Task: estimate the PET-OMat-S (machine-learned potential) result for W2IrNi [Pmm2].
Answer: mean atomic volume 14 Å3/atom

Q: What does DFT-HSE06 give for BeCu2GeSe4 [I-42m]?
A: The mean atomic volume is 20 Å3/atom.

Q: What does DFT-PBEsol give for MgCaO2 [R-3m]?
A: The mean atomic volume is 11 Å3/atom.

Q: What does MACE-MPA-0 (machine-learned potential) give for L12 Fe3Pt [Pm-3m] ((110) in-plane biaxial strain of +2.4%)?
A: The mean atomic volume is 13 Å3/atom.
In the lab, unstrained Fe3Pt (Pm-3m) shows a volume of 12.97 Å³/atom (diffraction).

Task: estimate the DFT-HSE06 result for SnC2N4 [Pn-3m].
Answer: mean atomic volume 27 Å3/atom

Task: estimate the DFT-PBEsol result for Bi4O4TeS [Cmmm] (remark: doubtful: it relaxed to a cell whose proportions differ from the given one's by over 8%).
Answer: mean atomic volume 19 Å3/atom

Q: What does r²SCAN+rVV10 give for V4Ni [Fmmm]?
A: The mean atomic volume is 13 Å3/atom.

Task: estimate the PET-OMAD-S (machine-learned potential) result for Hg2Zn4S3Se3 [P3m1] (+1% axial strain in the [0001] direction).
Answer: mean atomic volume 23 Å3/atom

Task: estimate the PET-OMAD-S (machine-learned potential) result for HgGaAlSeTe3 [P1].
Answer: mean atomic volume 30 Å3/atom

Q: What does DFT-HSE06 give for Mg2PbSeS2 [C2/m]?
A: The mean atomic volume is 21 Å3/atom.

Q: What does DFT-r2SCAN give for Sc2GaP [Cmcm]?
A: The mean atomic volume is 19 Å3/atom.

Q: What does DFT-HSE06 give for Hf2Mn3Fe [R-3m] (+2% uniaxial strain along [0001]) (remark: doubtful)?
A: The mean atomic volume is 18 Å3/atom.

Task: estimate the MACE-MPA-0 (machine-learned potential) result for WAlB4 [P6/mmm].
Answer: mean atomic volume 9 Å3/atom

Q: What does DFT-r2SCAN give for 2H-gold (-1% axial strain in the [11-20] direction)?
A: The mean atomic volume is 18 Å3/atom.
In the lab, unstrained Au (P63/mmc) shows a volume of 17.77 Å³/atom (diffraction).

Q: What does rev-vdW-DF2 give for K2ThSnS4 [P2/m]?
A: The mean atomic volume is 28 Å3/atom.

Q: What does SevenNet-0+D3(BJ) (machine-learned potential) give for MnTe (manganese monotelluride) [Cmc2_1] (remark: doubtful)?
A: The mean atomic volume is 31 Å3/atom.
In the lab, MnTe (P63/mmc) shows a volume of 24.89 Å³/atom (diffraction).

Task: estimate the DFT (LDA) result for MgAl8 [I4/mmm].
Answer: mean atomic volume 16 Å3/atom

Q: What does DFT (LDA) give for FeNbF6 [Fm-3m]?
A: The mean atomic volume is 15 Å3/atom.
Experiment gives FeNbF6 (R-3) a volume of 14.92 Å³/atom (diffraction).

Q: What does DFT (LDA) give for Mg2HgZnTe4 [Pmm2]?
A: The mean atomic volume is 32 Å3/atom.

Q: What does B3PW91 give for CaMg2P2 [P-3m1] (-1.2% uniaxial strain along [0001])?
A: The mean atomic volume is 21 Å3/atom.

Task: estimate the DFT-HSE06 result for NiTi [P21/m] (+1% uniaxial strain along [100]).
Answer: mean atomic volume 13 Å3/atom
In experiments on unstrained NiTi (P21/m), the volume is 13.73 Å³/atom (diffraction).

Task: estimate the DFT-r2SCAN result for Ti4Bi2Sb5As [Amm2].
Answer: mean atomic volume 22 Å3/atom

Q: What does r²SCAN0 give for PbHg2ZnTe4 [Pmm2]?
A: The mean atomic volume is 36 Å3/atom.

Q: What does DFT-PBEsol give for RuAu3 [Pm-3m]?
A: The mean atomic volume is 16 Å3/atom.

Task: estimate the DFT-HSE06 result for ScZnCoGa [F-43m].
Answer: mean atomic volume 14 Å3/atom

Task: estimate the PBEsol+D4 result for H3SBr [R3m] (+1.5% axial strain in the [1-100] direction).
Answer: mean atomic volume 14 Å3/atom

Q: What does DFT-HSE06 give for isokite (CaMgPO4F)?
A: The mean atomic volume is 11 Å3/atom.

Task: estimate the DFT-PBEsol result for Ta2Nb2Au [C2/m].
Answer: mean atomic volume 17 Å3/atom

Q: What does SevenNet-0 (machine-learned potential) give for Nb2Mo3 [I4/mmm]?
A: The mean atomic volume is 17 Å3/atom.

Q: What does DFT-r2SCAN give for TiFe [Cmmm] (remark: doubtful)?
A: The mean atomic volume is 14 Å3/atom.
In the lab, TiFe (Pm-3m) shows a volume of 13.18 Å³/atom (diffraction).

Q: What does DFT-HSE06 give for FeRuGa6 [Pmn2_1]?
A: The mean atomic volume is 16 Å3/atom.

Q: What does Stillinger-Weber (force field) give for Cd4S3Te [Cm] (-1.5% axial strain in the [100] direction)?
A: The mean atomic volume is 27 Å3/atom.